DFT results

Compound	Symmetry	System	Method	Remark	Result	experiment
ZnNiP	F-43m	-	LDA	-	density of states within about 0.2 eV of the Fermi level 0.520 states/eV per atom; mean Fermi velocity 5.785 10⁵ m/s	-
HfNbSe4	P2/m	-	optPBE-vdW	-	density of states within about 0.4 eV of the Fermi level 0.482 states/eV per atom	-
MgSiO3 post-perovskite	Cmcm	+1% uniaxial strain along [010]	r²SCAN	-	volume 8.2 Å³/atom	unstrained MgSiO3 (Pbca): volume = 10.39 Å³/atom (diffraction)
Ti4ZrN4	I4/m	-4.5% biaxial (001) strain at constant perpendicular cell length	PBEsol	-	lowest optical phonon at the zone centre (negative if imaginary) 210.4 cm⁻¹	-
Cs2SeN2	R-3m	-	HSE06	-	calculated band gap 2.20 eV	-
AuCd2GaTe4	I-42m	-	HSE06	-	calculated band gap 0.81 eV	-
LaRuC2	Cmcm	-	rMS-RPBEl	doubtful: it includes the strain energy of another functional's geometry	energy of formation -0.21 eV/atom	-
CaSb2SnO6	R3	-	PBEsol	doubtful	hole mass (harmonic mean over directions) 8.723 m_e	-
Al3Cu2Ni	Imma	-	r²SCAN	-	energy of formation -0.30 eV/atom	-
Ti4PtPd	P4/mmm	-	PET-OMat-S (machine-learned potential)	-	volume 16.1 Å³/atom	-
TiRhCuSn	F-43m	-	LDA	without LO-TO splitting	top optical phonon 213 cm-1	-
Ac4Se3STe2	Cm	+1% uniaxial strain along [010]	r²SCAN	-	calculated smallest direct gap 2.728 eV	-
Tl3TeBr	C2/m	+3% biaxial strain in the (100) plane	HLE17	-	calculated smallest direct gap 1.358 eV	-
Mg2Sb2S4BrCl	Cm	-	vdW-DF3-opt1	-	volume 22.4 Å³/atom	-
Na2PbSe2O8	R-3m	-	r²SCAN	-	lowest optical phonon at the zone centre (negative if imaginary) -79.72 cm⁻¹; mean electronic relative permittivity 3.140; long-wavelength refractive index (mean over directions) 1.772; birefringence (extraordinary less ordinary index) -0.113	-
Sn3As2SeS5	P1	(010) in-plane biaxial strain of -0.5%	PBEsol	-	longest distance from As to its first shell of neighbours 2.453 Å; strain normal to the (010) plane 0.668 %	-